First-principles data

LDA predicts that Sr2TiNbO6 (P4/mmm) has a second-order elastic constant C33 of 404.7 GPa, a second-order elastic constant C44 of 95.34 GPa, a Poisson's ratio νH in the Hill approximation of 0.263, a vL (polycrystal) of 7.950 km s⁻¹, a transverse acoustic velocity vT in polycrystalline form of 4.511 km s⁻¹ and a ΘD (elastic) of 649.8 K.
PBEsol gives ordered In0.5Ga0.25Al0.25N (I-4) a calculated energy band gap of 1.0 eV.
Stillinger-Weber (force field) predicts that ordered Cd0.2Zn0.8Se (I-4m2) (-3% isotropic strain within the (100) plane) has an elastic strain energy of 15.33 meV/atom and an average in-plane normal stress (+ tensile, − compressive) of -3.522 GPa.
r²SCAN predicts that ordered Mg0.25Cd0.5Zn0.25Se (Cm) has a calculated energy band gap of 1.6 eV.
GFN1-xTB (tight binding) gives C1 N2 Ti3 (P-3m1) an average volume per atom of 9 A^3/atom.
r2SCAN+rVV10 gives wurtzite GaN (P63mc) an average volume per atom of 11 A^3/atom. As measured, it has a volume of 11.52 Å³/atom (diffraction).
PET-MAD-S 1.6 (machine-learned potential) gives L12 Pt3Ga an E_f of -0.5 eV per atom. As measured, Pt3Ga (Pm-3m) has a formation enthalpy of -165 kJ/mol, or -0.428 eV/atom (powder, direct synthesis calorimetry at 1373 K).
PBEsol predicts that RbBiO3 (Pm-3m) has an average volume per atom of 16 A^3/atom.